Computed values

trigonal AgCuAl in No. 156; EAM (force field); bulk modulus K: 120 GPa
tetragonal CuSnO$_{2}$ in No. 99; PBE+D3(BJ); bulk modulus K: 40 GPa
Ti2W5 in Fmmm; EAM (force field); bulk modulus K: 223 GPa
B2 CoFe in No. 221; MACE-MPA-0 (machine-learned potential); bulk modulus K: 212 GPa [experimental value: bulk modulus = 188 GPa (300 K)]